Calculated properties

MACE-MPA-0 (machine-learned potential) predicts that Fe3Ge (Fm-3m) has an average volume per atom of 12.0 Å^3/atom. In experiments on Fe3Ge (P63/mmc), the volume is 12.21 Å³/atom (diffraction).

DFT-r2SCAN gives Ta₃VW₂C₃ (P3m1, No. 156) an electrical resistivity at 300 K of 23.9 μΩ·cm.

revTPSS predicts that CuNiP (P4/nmm) has a formation energy of -0.26 eV per atom.

DFT-HSE06 gives LuSc₂S₄ (C2/m, No. 12) a formation energy of -2.19 eV per atom.